PBEsol predicts that a neutral Sn vacancy (site 2 of 2) in Y8InSn5 (I-4) (28-atom cell, from the pure elements) has a ΔE_f of 2.88 eV. LDA predicts that a (001) film of Sc3GeS2 (about 11 Å thick ({110} on the underlying cubic axes), with Ga for the outermost Sc) has a density of states N(E) averaged over approximately E_F ± 0.2 eV of 0.359 states/eV per atom. MACE-MPA-0 (machine-learned potential) gives a substitutional Pb impurity at the As site (Pb_As) in lautite (CuAsS) (1 in 16) a substitutional energy of 0.20 eV. PBEsol gives a neutral Ca-on-Al antisite (next to 6 Al and 4 Ni) in CaNi5Al7 (Imm2) (26-atom cell, from the pure elements) a ΔE_f of 3.20 eV. PBEsol gives the (001) surface of WTa₂O₆ (#136) (4.2 Å film) a theoretical band-gap energy of 0.00 eV. HSE06 predicts that the (010) surface of In₅AsSb₄ (#8) (6.8 Å film) has an electron affinity χ of 4.21 eV. PET-OMAD-S (machine-learned potential) predicts that the (10-10) surface of 2H-CuAlO2 (P63/mmc) (4.9 Å film) has a surface energy per unit area of 0.97 J/m2. rVV10 gives V substituting for Sn (site 2 of 2) in HfNbSn2S8 (P3m1) (1 in 6) a substitutional energy of -1.11 eV. r2SCAN gives the (010) surface of Zn₄SSe₃ (#8) (3.9 Å film) a theoretical band-gap energy of 3.03 eV. r2SCAN+rVV10 predicts that In substituting for Mg (site 2 of 2) in Mg2ZnSn5O8 (Pmm2) (1 in 4) has a theoretical largest energy gap near the Fermi level of 0.991 eV and a theoretical energy gap between occupied and unoccupied states of 0.000 eV. HSE06 predicts that SnZn₂SiP₄ (#82) has a theoretical largest energy gap near the Fermi level of 1.944 eV and a theoretical energy gap between occupied and unoccupied states of 1.944 eV. PBEsol predicts that the (010) surface of Bi₂Mn₂Ca (#11) (6.1 Å film) (remark: not the ground state) has a density of states N(E) averaged over approximately E_F ± 0.2 eV of 0.742 states/eV per atom, a spin polarisation near the Fermi level of -1.85 % and a max. atomic spin moment m_s of 3.539 μB. r2SCAN gives a neutral Pd-on-Ni antisite (Pd_Ni) in NiPd₂Sc (#123) (32-atom cell) (remark: doubtful) a net magnetic moment of the simulation cell (spin only) of 3.056 μB. DD-RSH-CAM predicts that a substitutional Hf impurity at the vanadium site (Hf_V) in VNbO₅ (#62) (1 in 4) (remark: doubtful: a hybrid seldom loses a moment, so this one has probably kept a false state from its start) has a theoretical largest energy gap near the Fermi level of 2.668 eV, a theoretical energy gap between occupied and unoccupied states of 0.000 eV, a net magnetic moment of the simulation cell (spin only) of 0.000 μB and a max. atomic spin moment m_s of 0.325 μB. r2SCAN gives Ge substituting for Nb in LaNbO4 (I41/a) (1 in 8) a theoretical largest energy gap near the Fermi level of 4.489 eV and a theoretical energy gap between occupied and unoccupied states of 0.000 eV. When LaNbO4 (C2/c) is measured, the optical gap is 4.35 eV (from a fit that allows for excitons, at an unstated temperature, by diffuse reflectance, on a powder). r2SCAN predicts that Ge₃Te₄ (#12) has a mean atomic volume of 28.2 Å3/atom. MACE-MPA-0 (machine-learned potential) gives AlNdSiGe (#156) a G_H of 29.34 GPa, a Young's modulus E in the Hill approximation of 77.71 GPa, a largest normal-mode wavenumber at the simulation cell's Brillouin-zone center of 336.2 cm⁻¹, a mixing enthalpy with respect to P3̄m1 NdAlSi₂ and P3̄m1 NdAlGe₂ of 8.614 meV per atom, a ν_H of 0.325 and a longitudinal wave velocity of the polycrystalline aggregate of 4.641 km/s. LDA gives the (101̄0) surface of Al₃CuY₃Ge₂ (#189) (18.1 Å film) a density of states N(E) averaged over approximately E_F ± 0.2 eV of 0.426 states/eV per atom. HSE06 gives a neutral Au-on-Ga antisite (Au_Ga) (site 1 of 2) in Ga₃AuV₁₂ (#47) (32-atom cell) a density of states N(E) averaged over approximately E_F ± 0.4 eV of 0.845 states/eV per atom. HSE06 predicts that the (001) surface of CuV₄Te₈ (#216) (16.1 Å film) (remark: doubtful: the cells may be in different spin or electronic states, so their differences needn't come from the stated change) has an E_vac − E_F of 5.36 eV. r2SCAN predicts that a substitutional Sn impurity at the Ga site (Sn_Ga) in GaAl₃Sb₃As (#160) (1 in 4) has a cell parameter a of 8.582 Å, a lattice parameter c of 10.62 Å, a doped-site bond distance d_avg, averaged over the 4 nearest neighbours of 2.819 Å and a relative change in mean atomic volume of 2.012 %. r2SCAN predicts that In substituting for Cd (site 3 of 3) in MgCd5Te6 (P2) (1 in 10) has a cell parameter a of 6.597 Å, a cell length b of 6.600 Å, a lattice parameter c of 10.35 Å, a doped-site bond distance d_avg, averaged over the 4 nearest neighbours of 2.956 Å and a relative change in mean atomic volume of 1.510 %. r2SCAN gives Hg₂Ca₃As₃P (#8) an average bond length from As to its 6 closest atoms of 2.899 Å and an average bond length from P to its 6 closest atoms of 2.854 Å. r2SCAN predicts that the (100) surface of Al₂Ga₃As₂Sb₃ (#119) (6.3 Å film) (remark: doubtful: the cells may differ in a second way, such as a distortion that only some of them made, so their differences needn't come from the stated change) has a surface energy per unit area of 0.67 J/m2.